DFT-HSE06 run on wurtzstannite Cu2HgGeS4 finished: lattice parameter along the a axis = 7.732 Å, unit-cell edge length b = 6.591 Å, c-axis length = 6.337 Å, calculated density = 5.435 g cm⁻³, mean nearest-neighbour distance = 2.293 Å, shortest Ge–neighbor distance in the first coordination shell = 2.232 Å; vs measured: a = 7.688, b = 6.556, c = 6.314 Å (X-ray powder diffraction, on the paper's own axes), density = 5.526 g/cm³ (wurtz-stannite, 300 K, X-ray)
AM05 run on monoclinic Mn3FeB3C (space group Pm, #6), +2.4% biaxial strain in the (001) plane finished: net spin moment = 0.77 μB/atom
r2SCAN+D3(BJ) run on rhombohedral Sb4S3 (space group R-3m, #166), -1% biaxial strain in the (0001) plane finished: computed band gap Eg = 0.00 eV
PET-OMat-S (machine-learned potential) run on Hg2Ga2S3Te (space group Pm) finished: softest optical mode frequency at q = 0 (negative if unstable) = -36.05 1/cm
r2SCAN+rVV10 run on Ta5WMo6 (space group Immm) finished: average DOS within approximately ±0.4 eV of the Fermi level = 0.592 states/eV per atom
DFT (LDA) run on Ga2Al4P5As (space group Cm) (remark: doubtful: it includes the strain energy of another functional's geometry) finished: E_f = -0.52 eV atom⁻¹
DFT-PBEsol run on orthorhombic Ca8Zn6AlCd (space group Cmmm, #65) finished: average DOS within approximately ±0.4 eV of the Fermi level = 0.651 states/eV per atom
rev-vdW-DF2 run on Ga2SeS (space group P-6m2) (remark: without LO-TO splitting) finished: ω_max(Γ) = 335 1/cm; vs measured: GaSe0.5S0.5 (alloy, layered hexagonal, P63/mmc): highest zone-centre phonon = 340 cm⁻¹ (Raman spectroscopy)